Crystal & Symmetry & Functional & Result & experiment \\
\hline
KCaBe$_4$As$_4$ & Cmmm, no. 65 & r²SCAN & volume 18.1 Å³ per atom & - \\
TaNb$_5$Te$_4$ & P4mm, no. 99 & r²SCAN+rVV10 & D$_{calc}$ 8.50 g/cc; formation energy with respect to competing phases 25 meV/atom; cohesive energy E$_c$ 5.62 eV/atom; density of states at the Fermi level 0.51 per eV per atom & - \\
Lu$_2$SbCl$_2$ & P$\bar{3}$m1, no. 164 & r²SCAN+rVV10, from the optical spectrum & free-carrier plasma frequency ω$_p$ 3.38 eV & - \\
TbNbO$_4$ & C2/c, no. 15 & PBEsol, at 300 K with vibrations & vibrationally corrected PBEsol equilibrium volume at 300 K 12.34 Å³ per atom & volume = 12.99 Å³/atom (296 K, diffraction) \\
Na$_2$Ca(CO$_3$)$_2$ & P1, no. 1 & r²SCAN & formation energy with respect to competing phases 25 meV/atom & - \\
BiI$_2$Cl & C2/m, no. 12 & r²SCAN+D4 & volume 40.2 Å³ per atom & - \\
Sc6OsBi2 & P-62m & r²SCAN & magnetic moment 0.00 μB/atom & - \\
NiSi$_4$ & R$\bar{3}$m, no. 166 & r²SCAN & E$_f$ -0.11 eV/atom & - \\
IrPdB & Fdd2, no. 43 & r²SCAN & D$_{calc}$ 13.83 g/cc; formation energy with respect to competing phases -53 meV/atom; cohesive energy E$_c$ 6.11 eV/atom; density of states at the Fermi level 0.41 per eV per atom & - \\
BaB3O5(OH) & P21 & r²SCAN, of the electrons alone, at long wavelengths & index of refraction (n) 1.633; n$_{max}$ − n$_{min}$ 0.137 & - \\
BiCl & C2/m, no. 12 & HSE & calculated band-gap energy 1.01 eV & - \\
BaSrTi$_2$O$_6$ & R3m, no. 160 & DD-r²SCANH with spin-orbit coupling & calculated band-gap energy 4.05 eV & Ba0.5Sr0.5TiO3 (alloy, Pm-3m): optical gap = 3.2 eV (film, spin-coated at 8000 rpm on Si, annealed at 850 C, Tauc plot from reflectance) \\